Calculated properties

[PET-OMat-S (machine-learned potential)] ω-hafnium metal: K0 = 96 GPa [observed: Hf (P63/mmc): bulk modulus 108 GPa (298 K)]
[r2SCAN meta-GGA] HfVCSi (No. 123), lattice fixed to that of HfZrCSi: N(E) within ~0.2 eV of EF = 0.706 states/eV per atom, average Fermi velocity = 2.364 10⁵ m/s, spin polarization near the Fermi level = 84.58 %, max. atomic spin moment ms = 1.366 μB
[HSE06@PBE] cubic barium difluoride, pressure: 12 GPa: calculated band gap = 9.49 eV [observed: BaF2 (Fm-3m) at ambient pressure: band gap 10.6 eV (probably a direct gap, at 298 K, by two-photon absorption)]
[DFT (PBEsol)] WV2 (No. 227) (remark: without LO-TO splitting): highest optical phonon frequency at Γ = 459 cm⁻¹
[DFT (PBEsol)] ceria (CeO2) (Fm-3m), at 4 GPa: average volume per atom = 12.8 Å^3/atom [observed: CeO2 (Fm-3m) at ambient pressure: volume 13.20 Å³/atom (diffraction)]
[r2SCAN meta-GGA] NiAgCu2 (No. 123): average volume per atom = 12.6 Å^3/atom
[PET-OMAD-S (machine-learned potential)] La4AsP3 (Pm-3m): average volume per atom = 27.5 Å^3/atom
[DFT (PBEsol)] Sr4H4BrCl3 (No. 107): static dielectric constant = 9.1
[r2SCAN meta-GGA] Zr3MoN4 (P-6m2): N(E) within ~0.2 eV of EF = 0.501 states/eV per atom, Hill shear modulus = 126.9 GPa, Young's modulus (Voigt–Reuss–Hill average) = 329.6 GPa, elastic stiffness c11 = 463.8 GPa, elastic stiffness c12 = 172.5 GPa, elastic stiffness c13 = 174.7 GPa
[DFT-LDA] rocksalt rubidium iodide (No. 225): Hill shear modulus = 6.29 GPa, Young's modulus (Voigt–Reuss–Hill average) = 16.54 GPa, elastic stiffness c11 = 38.06 GPa, elastic stiffness c12 = 3.18 GPa, elastic stiffness c44 = 2.66 GPa, Poisson's ratio (Voigt–Reuss–Hill average) = 0.314 [observed: shear modulus 4.99 GPa (rock salt, 295 K, Hill average of measured single-crystal constants, ultrasonic pulse), Young's modulus 13.04 GPa (NaCl structure, polycrystal, 298 K, Voigt-Reuss-Hill average of single-crystal constants, from single-crystal elastic constants), C11 25.6 GPa (rock-salt, single crystal, 300 K), C12 3.7 GPa (NaCl structure, single crystal, 298 K, adiabatic, ultrasonic), C44 2.81 GPa (single crystal, 240 K), Poisson's ratio 0.303 (isotropic average of measured elastic constants)]
[DFT-LDA] anti-CdCl2-type Cs2O (R-3m), at 1.5 GPa: hole conductivity effective mass (directional harmonic mean) = 1.191 mₑ
[r2SCAN meta-GGA] cristobalite-type BPO4 (I-4), +0.5% biaxial strain in the (110) plane (remark: doubtful): shortest center-to-vertex distance in the P coordination polyhedron = 1.528 Å, first-shell P bond distance (max.) = 1.528 Å
[DFT (PBEsol)] BeTe (beryllium telluride) (No. 216), pressure: 1.5 GPa (remark: without LO-TO splitting): highest optical phonon frequency at Γ = 487 cm⁻¹ [observed: BeTe (F-43m): highest zone-centre phonon 461 cm⁻¹ (film, Raman scattering)]
[DFT (PBE)] zinc-blende ZnSe (F-43m): hole conductivity effective mass (directional harmonic mean) = 0.210 mₑ [observed: hole mass 0.6 m_e (density-of-states)]
[optB88-vdW] RbIn (No. 227): calculated band gap = 0.00 eV
[DFT (PBEsol)] Mg2SiO4 (dimagnesium silicate) (No. 227), +0.8% strain applied along the [001] axis: calculated smallest direct gap = 4.877 eV [observed: unstrained Mg2SiO4 (forsterite, Pnma): band gap 8.4 eV (single crystal)]
[r2SCAN meta-GGA] ordered MoAs0.5P0.5 (No. 187): electrical resistivity at 300 K = 13.5 μΩ·cm
[DFT (PBEsol)] ordered Sc0.5Al0.5N (No. 156): average volume per atom = 12.3 Å^3/atom
[DFT (PBEsol)] Ta6SnSb (No. 200): density ρ = 15.19 g/cm³, nearest-neighbor distance averaged over all atoms = 2.695 Å, a-axis lattice constant = 5.253 Å, mean nearest-neighbour (NN) distance of antimony for a coordination number of 12 = 2.934 Å, mean nearest-neighbour (NN) distance of tin for a coordination number of 12 = 2.939 Å
[DFT (PBEsol)] Cu2O (Pn-3m), +1.5% biaxial strain in the (001) plane: average volume per atom = 12.7 Å^3/atom [observed: unstrained Cu2O (Pn-3m): volume 12.96 Å³/atom (diffraction)]
[DFT (PBEsol)] Ta2B (P-3m1): lowest zone-center optical phonon frequency (negative if imaginary) = 129.3 cm⁻¹
[r2SCAN meta-GGA] B2 MgSc: formation energy per atom = -0.06 eV per atom
[r2SCAN meta-GGA] AlB2-type scandium diboride (No. 191): in-plane ρλ product = 9.905 10⁻¹⁶ Ω m², (ρλ)_c = 12.02 10⁻¹⁶ Ω m²
[DFT (PBE)] ordered FeSe0.5S1.5 (No. 6): E_mix (ref. FeS2 and FeSe2, both Pnnm) = 22.49 meV per atom
[GW (G0W0 from PBE)] Föppl-structure dilithium peroxide: calculated band gap = 5.31 eV [observed: optical gap 3.0 eV (powder, 295 K, UV/Vis diffuse reflectance)]
[CHGNet 0.3.0 (machine-learned potential)] hcp Ag (P63/mmc), +3% uniaxial strain along [1-100]: lowest zone-center optical phonon frequency (negative if imaginary) = 48.08 cm⁻¹
[DFT (PBEsol)] ScCuS2 (No. 156): hole conductivity effective mass (directional harmonic mean) = 0.399 mₑ
[r2SCAN meta-GGA] PtCoO2 (No. 166), (0001)-plane biaxial strain: +1.5%: N(E) within ~0.2 eV of EF = 0.102 states/eV per atom, direction-averaged Drude plasma frequency = 4.769 eV, ab-plane unscreened plasma frequency = 5.840 eV, c-axis Drude plasma frequency = 0.127 eV, direction-averaged resistivity scaling figure of merit (ρ0λ) = 22.68 10⁻¹⁶ Ω m², in-plane ρλ product = 15.12 10⁻¹⁶ Ω m²
[r2SCAN meta-GGA] HfZr2NbN4 (No. 187): average volume per atom = 11.6 Å^3/atom
[DFT (PBE)] GaBP2 (No. 160): average volume per atom = 16.2 Å^3/atom
[GLLB-SC] KO3Br (R3m): hole conductivity effective mass (directional harmonic mean) = 1.210 mₑ
[DFT (PBEsol)] Al3N2P (No. 156): Debye characteristic temperature from elastic data = 608.7 K